Computed values

Calculations on tetragonal Ba3Bi2O6 (space group I4/mmm, no. 139) with DFT (PBEsol) yield a c13 of 35.17 GPa, a c33 of 139.2 GPa, a c44 of 16.10 GPa, a Poisson's ratio from the Hill-averaged bulk and shear moduli of 0.315, a longitudinal wave velocity of the polycrystalline aggregate of 4.066 km/s and a vt (polycrystal) of 2.115 km/s.
Calculations on monoclinic ordered W0.25Mo0.75S1.5Se0.5 (space group Pm, no. 6) with DFT-LDA (remark: doubtful: it includes the strain energy of another functional's geometry) yield an E_f of -1.02 eV per atom.
Calculations on hexagonal Cd2AsI (space group P-6m2, no. 187) (at 1 GPa) with r2SCAN meta-GGA yield a D(E) averaged from about 0.2 eV below to about 0.2 eV above EF of 0.184 states/eV per atom and an average electron speed at the Fermi level of 4.796 10⁵ m/s.
In the lab, AuZn (Pm-3m) shows a volume of 15.48 Å³/atom (diffraction). Calculations on B2 AuZn with DFT (PBE) yield a mean atomic volume of 16.2 A^3/atom.
With PET-OMAD-S (machine-learned potential), we obtain for cubic K2SeBr6 (space group Fm-3m, no. 225) (-0.5% biaxial strain in the (001) plane) a strain energy Es of 0.107 meV atom⁻¹ and an average in-plane stress (tensile positive) of -0.110 GPa.
With DFT (PBEsol), we obtain for tetragonal KCoF3 (space group P4/mmm, no. 123) a net magnetic moment μ of 0.00 μB/atom.
With MACE-MPA-0 (machine-learned potential), we obtain for MgGeTi2O6 (space group R3) an E_f of -2.68 eV per atom.
With DFT (PBEsol), we obtain for trigonal HfNb2Mo3N6 (space group P3m1, no. 156) a mean atomic volume of 10.3 A^3/atom.
With DFT (PBEsol), we obtain for Zr2CTl (space group P63/mmc) a bulk modulus B of 128 GPa.
Calculations on WCrO6 (space group P4/mmm) with DFT (PBE) yield an E_f of -1.64 eV per atom.
With HSE06@PBE, we obtain for BiSbSe3 (space group Cc) a calculated minimum direct band gap of 1.609 eV.
Calculations on orthorhombic LiAlNb2O6 (space group Pmm2, no. 25) (at 4 GPa) with DFT (PBEsol) yield a mean atomic volume of 11.0 A^3/atom.
With PET-MAD-S 1.6 (machine-learned potential), we obtain for Tl3ClBr2 (space group P-6m2) (-1.2% biaxial strain in the (0001) plane) a minimum optical phonon frequency ω_min at the Γ point (imaginary modes negative) of 26.73 1/cm.
With HSE06 hybrid DFT, we obtain for orthorhombic Al3BSb2As2 (space group Pmm2, no. 25) (remark: doubtful: the step to a band edge, which was taken from another method's bands, may not hold here) a calculated VBM–CBM gap of 0.63 eV.
Calculations on Zn2HfSnO6 (space group P21/c) (-1.5% biaxial strain in the (010) plane) with DFT (PBEsol) yield a d_max from Sn to its first coordination shell of 2.093 Å and a strain along the (010) plane normal of 1.211 %.
Experiment gives unstrained Se (P3221) a volume of 27.10 Å³/atom (diffraction). Calculations on gray selenium (Se) (-1% biaxial strain in the (0001) plane) with r2SCAN+rVV10 yield a mean atomic volume of 26.4 A^3/atom.
Calculations on BaSi6N8 (space group Imm2) with r2SCAN meta-GGA yield a calculated VBM–CBM gap of 3.77 eV.
Calculations on TiTa2NbC4 (space group R3m) with PET-MAD-S 1.6 (machine-learned potential) (remark: without LO-TO splitting) yield an ω_max(Γ) of 651 1/cm.
With PET-OMat-S (machine-learned potential), we obtain for hexagonal Ti3Al3C5 (space group P6_3/mmc, no. 194) (-1% biaxial strain in the (0001) plane) a strain energy Es of 3.184 meV atom⁻¹ and an average in-plane stress (tensile positive) of -4.807 GPa.
With PBE+D3(BJ), we obtain for NaLiNbO2 (space group P3m1) an E_f of -1.75 eV per atom.
Calculations on orthorhombic Mg3FeSi2O8 (space group Pmc2_1, no. 26) (+2% biaxial strain in the (001) plane) with DFT (PBEsol) yield a net magnetic moment μ of 0.29 μB/atom.
With PBE+U, we obtain for orthorhombic Eu2Ni3Ge2 (space group Pmma, no. 51) an E_f of -0.46 eV per atom.
Calculations on monoclinic K2Ta4Cr2O13 (space group C2/m, no. 12) with r2SCAN meta-GGA yield a maximum atom-resolved spin moment of 3.700 μB.
Calculations on monoclinic HfNbO4 (space group P2_1/c, no. 14) with DFT-LDA yield an E_f of -3.43 eV per atom.
Calculations on monoclinic HfO2 (space group P21/c) with WC (remark: doubtful) yield a harmonic average of the effective mass of holes over crystal directions of 2.690 m_e.
As measured, LaNbO4 (monoclinic fergusonite, C2/c) has a band gap of 4.35 eV (powder, UV-vis diffuse reflectance). Calculations on tetragonal LaNbO4 (space group P-4m2, no. 115) with GW (G0W0@PBEsol) yield a calculated minimum direct band gap of 3.281 eV.
Calculations on hexagonal FeCo2 (space group P-6m2, no. 187) (+2.4% biaxial strain in the (0001) plane) with DFT-LDA yield a net magnetic moment μ of 1.54 μB/atom.
With DFT (PBE), we obtain for In3AlGa2P3As3 (space group P31m) (-1% biaxial strain in the (0001) plane) a lattice parameter a of 7.055 Å, a c-axis lattice parameter of 13.72 Å, a density of 4.654 g/cm³, an average nearest-neighbor distance of 2.494 Å, a distance from phosphorus to the closest atom in its first coordination shell of 2.453 Å and a d_max from P to its first coordination shell of 2.582 Å.
Calculations on monoclinic Pb3Zr2SnO9 (space group Pm, no. 6) with r2SCAN meta-GGA yield an E_f of -2.38 eV per atom.
Calculations on monoclinic Na2SnCSbO7 (space group P2_1/m, no. 11) with DFT-LDA (remark: doubtful: it includes the strain energy of another functional's geometry) yield an E_f of -1.73 eV per atom.
Calculations on YbNiSb (space group F-43m) (+2.4% biaxial strain in the (001) plane) with SevenNet-l3i5 (machine-learned potential) yield a strain energy Es of 10.70 meV atom⁻¹ and an average in-plane stress (tensile positive) of 3.221 GPa.
With PBE+D3(BJ), we obtain for cubic LuS (space group F-43m, no. 216) a D(E) averaged from about 0.2 eV below to about 0.2 eV above EF of 0.483 states/eV per atom, an average electron speed at the Fermi level of 6.030 10⁵ m/s and a total energy with respect to the NaCl-type structure of 495.2 meV atom⁻¹.